Calculated properties

crystal, space group, system, theory, remark, mean atomic volume [Å³ per atom], experimental value
A15 IrMo3, -, -1% uniaxial strain along [111], DFT (r2SCAN), -, 15.3, -
Sn2Al2Se3S, Fmm2, -, hybrid DFT (HSE06), -, 25.9, -
intermetallic Ti5Pt3, P-4m2, -, EAM (force field), -, 16.8, -
2H-niobium(IV) sulfide, P63/mmc, -2.4% biaxial strain in the (0001) plane, HSE06+D3(BJ), -, 16.9, -
ScNi2B2, C2/c, -, DFT (r2SCAN), -, 11.0, -
intermetallic HfSc3Ta4Ga4, I4mm, -4.5% uniaxial strain along [100], r2SCAN+D3(BJ)-ATM, -, 18.4, -
intermetallic Ba2Mg3Ga, R-3m, -, DFT (r2SCAN), -, 31.0, -
calcium aluminum silicide (CaAlSi), P4/nmm, -, DFT (PBEsol), -, 20.5, -
magnesium scandium germanide (Mg2ScGe), P4/mmm, -, DFT (r2SCAN), -, 19.4, -
intermetallic Zr4Pd4LiAg3, Imm2, -, DFT (PBEsol), -, 17.3, -
titanium zirconium tantalum germanide (TiZrTa2Ge2), I4mm, -, PET-MAD-S 1.6 (machine-learned potential), -, 17.9, -
Rb2Sb2STe2Se, P1, -, PET-OMAD-S (machine-learned potential), -, 37.2, -
intermetallic Mo3W2Ru, P4/mmm, -, DFT (r2SCAN), -, 15.5, -
AlNiPtCo2Si, I212121, -0.5% biaxial strain in the (100) plane, DFT (r2SCAN), -, 13.3, -
InGa2Al3As6, P3m1, -, GFN1-xTB (tight binding), -, 22.9, -
B1 magnesium selenide, -, -4.5% uniaxial strain along [111], DFT (LDA), -, 19.2, -
KCsH2I4, I422, at 0.5 GPa, DFT (LDA), -, 34.0, -
La6Ge2Se3S, C2, -, DFT (PBEsol), -, 27.7, -
PbBaBO3Br, P3, -2.4% biaxial strain in the (0001) plane, r2SCAN-L, -, 22.4, -
Al3GaSbAs3, Pmm2, -, DFT (LDA), -, 23.7, -
Bi2LaO4Br, P4/mmm, -, DFT (PBEsol), -, 18.0, -
2H-tungsten(IV) selenide, -, -, HSE06+D3, -, 20.2, volume = 20.15 Å³/atom (diffraction)
FePdOTe, P4/nmm, -0.5% uniaxial strain along [110], DFT (r2SCAN), doubtful: it relaxed to a cell whose proportions differ from the given one's by over 8%, 17.1, -
Ag2HgPbS2TeSe, P1, -, MACE-MPA-0 (machine-learned potential), -, 29.3, -
intermetallic LaAgPt2Zn2, Cccm, -, vdW-DF3-opt1, -, 18.2, -
Cd2BN2Cl, C2/c, -, DFT (r2SCAN), -, 17.4, -
strontium lutetium tungsten oxide (Sr2LuWO6), C2/m, -, hybrid DFT (HSE06), -, 13.6, -
CrTiZr2Hf2N6, C2, -, PET-OMat-S (machine-learned potential), not the ground state, 11.1, -
aluminum bismuth oxide (AlBiO3), C2/m, -, hybrid DFT (HSE06), -, 12.2, -
Fr2AgBiBr2Cl4, I4/mmm, -, r2SCAN+D3(BJ)-ATM, -, 33.1, -
α-copper indium selenide, -, -, PET-MAD-S 1.6 (machine-learned potential), -, 24.6, volume = 24.24 Å³/atom (diffraction)
gallium(III) arsenate, I41/amd, -, SevenNet-0 (machine-learned potential), -, 10.9, "GaAsO4 (P3121): volume = 13.63 Å³/atom (293 K, diffraction)"